DFT results

| compound | space group | case | method | remark | result | experimental value |
|---|---|---|---|---|---|---|
| Ti2Pd2LiAg | Amm2 | - | MACE-MPA-0 (machine-learned potential) | without LO-TO splitting | highest optical phonon frequency at Γ 450 cm^-1 | - |
| ordered Cd0.5Mg0.5S0.75Se0.25 | Amm2 | - | PET-MAD-S 1.6 (machine-learned potential) | - | bulk modulus B 56 GPa | - |
| half-Heusler TiIrSb | F-43m | +1.2% uniaxial strain along [110] | mBJ | - | computed energy band gap 1.09 eV | unstrained TiIrSb (F-43m): optical gap = 2.4 eV (diffuse reflectance) |
| magnesium tetraphosphide | P21/c | at 2.5 GPa | r²SCAN | - | lowest optical phonon frequency at Γ (imaginary shown as negative) 136.2 cm^-1; κ_l,avg (300 K) 10.08 W/m-K; directionally averaged lattice thermal conductivity at 300 K without isotope scattering 10.19 W/m-K | - |
| Fe5Al4Si | P4/mmm | -1.5% biaxial strain in the (110) plane | GGA-PBEsol | - | length of lattice vector a 2.805 angstrom; cell length c 13.96 angstrom; density 6.281 g/cm³; mean NN distance 2.393 angstrom; shortest Fe nearest-neighbour distance 2.342 angstrom; distance from iron to the furthest atom in its first coordination sphere 2.865 angstrom | - |
| SrCaN4 | C2 | - | GGA-PBEsol | - | N(E) within ~0.4 eV of E_F 0.442 states/eV per atom | - |
| ordered In0.5Ga0.25Al0.25Se | C2 | +4.5% biaxial strain in the (001) plane | GGA-PBEsol | without LO-TO splitting | highest optical phonon frequency at Γ 351 cm^-1 | - |
| Rb5AuO2Te | P4/mmm | - | GGA-PBEsol | - | computed energy band gap 1.29 eV | - |
| CrZrWN3 | P3m1 | - | GGA-PBEsol | - | elastic stiffness coefficient c33 687.1 GPa; elastic stiffness coefficient c44 122.5 GPa; ν_H 0.273; aggregate compressional wave velocity V_P 7.304 km s⁻¹; polycrystalline transverse sound velocity 4.083 km s⁻¹; Debye temperature from elastic constants 628.2 K | - |
| Co3InN | Pm-3m | - | r²SCAN+rVV10 | - | volume 11.0 A^3/atom | - |
| cristobalite-type boron arsenate | - | +1.2% biaxial strain in the (110) plane | r²SCAN | - | volume 11.7 A^3/atom | unstrained BAsO4 (I-4): volume = 11.26 Å³/atom (diffraction) |
| CaRh3GaGe | P-6m2 | - | PBEsol+DMFT | - | largest persistent d-electron local moment in the paramagnet 0.047 μ_B; highest instantaneous on-site magnetic moment of the d electrons 1.136 μ_B; m*/m_band 1.093 | - |
| Cs2PbCl2Br2 | I4/mmm | - | GGA-PBEsol | - | lowest optical phonon frequency at Γ (imaginary shown as negative) 18.34 cm^-1; average high-frequency dielectric constant 3.462; isotropically averaged refractive index n(λ → ∞) 1.861 | - |
| ordered Zn0.5Hg0.5Te | P3m1 | -3% biaxial strain in the (11-20) plane | GGA-PBEsol | - | energy relative to the unstrained structure 12.33 meV per atom; mean in-plane stress (negative in compression) -2.000 GPa | - |
| Y6NiPdAg4 | C2/m | - | r²SCAN+rVV10 | - | N(E) within ~0.4 eV of E_F 0.647 states/eV per atom; E_mix (ref. Y3PdAg2 and Y3NiAg2, both P-3m1) -1.057 meV per atom | - |
| ordered Sn0.1Ge0.2Si0.7 | R3m | - | HSE | doubtful: it includes the strain energy of another functional's geometry | ΔH_f 0.07 eV atom⁻¹ | - |
| Be2Nb | P6/mmm | - | PET-MAD-S 1.6 (machine-learned potential) | - | elastic stiffness coefficient c44 146.2 GPa; ν_H 0.211; aggregate compressional wave velocity V_P 7.341 km s⁻¹; polycrystalline transverse sound velocity 4.445 km s⁻¹; Debye temperature from elastic constants 647.8 K | - |
| Sc6IrRu3Tl2 | I4mm | - | SG4 | - | volume 18.1 A^3/atom | - |
| ordered Hf0.25Ti0.75N | Pm-3m | - | r²SCAN | - | electron-phonon coupling constant λ 0.894; electron mean free path λ (300 K) 3.017 nm | - |
| TaNi5 | Cmmm | on the lattice of VNi5 | HSE | - | N(E) within ~0.2 eV of E_F 0.413 states/eV per atom | - |
| Ga2SeTe2 | Cc | -1.5% biaxial strain in the (010) plane | GGA-PBEsol | - | energy relative to the unstrained structure 2.521 meV per atom; mean in-plane stress (negative in compression) -0.960 GPa | - |
| Pt2CuAu | I4/mmm | - | r²SCAN+SOC | - | volume 15.0 A^3/atom | - |
| Cu3Au-type VIr3 | - | - | HSE | - | volume 13.6 A^3/atom | volume = 13.83 Å³/atom (diffraction) |
| ZrTaNbSi6 | P2 | - | r²SCAN | - | density 6.514 g/cm³; mean NN distance 2.592 angstrom; length of lattice vector a 4.841 angstrom; cell parameter along the b axis 6.671 angstrom; cell length c 4.843 angstrom; conventional unit cell angle β 119.6 degrees | - |
| ordered Mg0.5Zn0.5S | P3m1 | - | GGA-PBEsol | - | lowest optical phonon frequency at Γ (imaginary shown as negative) 73.48 cm^-1; κ_l,avg (300 K) 15.31 W/m-K; κ_L perpendicular to c at 300 K 16.42 W/m-K; κ_L along the c axis at 300 K 13.09 W/m-K; directionally averaged lattice thermal conductivity at 300 K without isotope scattering 15.93 W/m-K | - |
| nickel diphosphide | Pnnm | - | SCAN | - | computed energy band gap 0.00 eV | NiP2 (C2/c): optical gap = 0.73 eV (300 K, direct) |
| Ti2WPt | Fm-3m | - | LDA | - | ΔH_f -0.55 eV atom⁻¹ | - |
| Ti2N2O | I4/mmm | - | HSE | - | lowest optical phonon frequency at Γ (imaginary shown as negative) 214.5 cm^-1 | - |
| LiHf2Ti | P4/mmm | - | HISS | - | bulk modulus B 64 GPa | - |
| ScTeBr | C2/m | - | MACE-MPA-0+D3(BJ) (machine-learned potential) | - | bulk modulus B 20 GPa | - |
| Na2MgI4 | I4/mmm | - | PET-MAD-S 1.6 (machine-learned potential) | without LO-TO splitting | highest optical phonon frequency at Γ 216 cm^-1 | - |
| ZrGeSiN4 | Imma | - | MS0 | doubtful | directionally averaged hole effective mass (harmonic mean) 0.692 m₀ | - |